Simulation summary

1. Mg3Pb4S7 (space group R-3m), at 3 GPa: PET-MAD-S 1.6 (machine-learned potential) volume per atom 21.7 A^3/atom
2. In6P4AsSb (space group P3m1), 1.5 GPa: r²SCAN volume per atom 27.0 A^3/atom
3. TaNbV2O6 (space group R3), opposite spins on successive (0001) layers: PBEsol volume per atom 10.6 A^3/atom
4. ordered Cs1.5Rb0.5O (space group P-4m2): optB88-vdW volume per atom 29.6 A^3/atom
5. AgGe2Te3 (space group C2/m), Immm site ordering: PBEsol volume per atom 24.5 A^3/atom
6. α-CO (space group P213), -3.6% uniaxial strain along [001]: r²SCAN+D3(BJ) (remark: doubtful: two programs disagree under rev-vdW-DF2) volume per atom 19.8 A^3/atom
7. TaV3B4 (space group Cm), Imm2 site ordering: SevenNet-l3i5 (machine-learned potential) volume per atom 9.7 A^3/atom
8. ordered AlAs0.25Sb0.75 (space group Pmm2): PBEsol volume per atom 27.6 A^3/atom
9. CuSiF6 (space group P-1): SevenNet-l3i5 (machine-learned potential) volume per atom 11.4 A^3/atom
10. Zr2Au2C (space group R-3m): r²SCAN volume per atom 17.5 A^3/atom
11. W2Mo2S5Te3 (space group P3m1): BEEF-vdW volume per atom 21.8 A^3/atom
12. Fe3Ag5CoNi (space group Pm): PBEsol volume per atom 14.0 A^3/atom
13. Cs3ScF6 (space group Fm-3m): PET-OMat-S (machine-learned potential) volume per atom 23.3 A^3/atom
14. cubic Si3N4, (111) biaxial strain, ε = -1.5%: r²SCAN volume per atom 8.0 A^3/atom [experiment: unstrained Si3N4 (P63/m): volume = 10.40 Å³/atom (295 K, diffraction)]
15. Fe5RuPd4 (space group Cmmm): PBEsol volume per atom 12.9 A^3/atom
16. Sc2PdSi2 (space group C2/m), +1.2% uniaxial strain along [001]: HSE06 volume per atom 17.3 A^3/atom
17. In4Al3As4P3 (space group R3m), at 6 GPa: r²SCAN volume per atom 23.1 A^3/atom
18. BaCaSn2O6 (space group Amm2): rigid-ion Morse (force field) volume per atom 13.5 A^3/atom
19. Ga3Al2N3Sb2 (space group Cm): PBEsol volume per atom 17.3 A^3/atom
20. W3Hf2Ta3C8 (space group P2/m): MACE-MPA-0 (machine-learned potential) volume per atom 11.1 A^3/atom
21. ScHfNi4Si2 (space group Amm2): r²SCAN volume per atom 13.4 A^3/atom
22. TiPt3Se6Te2 (space group P3m1): r²SCAN+D3(BJ) volume per atom 22.4 A^3/atom
23. Au4Ag4Pb (space group I4/mmm): r²SCAN volume per atom 18.6 A^3/atom
24. InSe (space group P63/mmc), started as wurtzite: rVV10 volume per atom 32.1 A^3/atom
25. cubic perovskite PbHfO3: PBEsol volume per atom 13.9 A^3/atom [experiment: PbHfO3 (Pbam): volume = 14.12 Å³/atom (diffraction)]
26. In5N2P3 (space group Imm2): PET-OMat-S (machine-learned potential) volume per atom 21.7 A^3/atom
27. LuCoGa5 (space group P4/mmm): rSCAN volume per atom 16.3 A^3/atom
28. In3Ga4Sb3As4 (space group R3m), (10-10) biaxial strain, ε = -2%: PBEsol volume per atom 26.9 A^3/atom
29. GaAl2PAs2 (space group Imm2): GFN1-xTB (tight binding) volume per atom 22.1 A^3/atom
30. Ti3Se4 (space group C2/m): PET-OMat-S (machine-learned potential) volume per atom 19.8 A^3/atom
31. C8H14O4 (space group P1), at 1.5 GPa: rVV10 volume per atom 7.5 A^3/atom [experiment: C8H14O4 (P1) at ambient pressure: volume = 8.53 Å³/atom (296 K, diffraction)]
32. Cu4Sb4Se3STe4 (space group Pm): rev-vdW-DF2 volume per atom 25.6 A^3/atom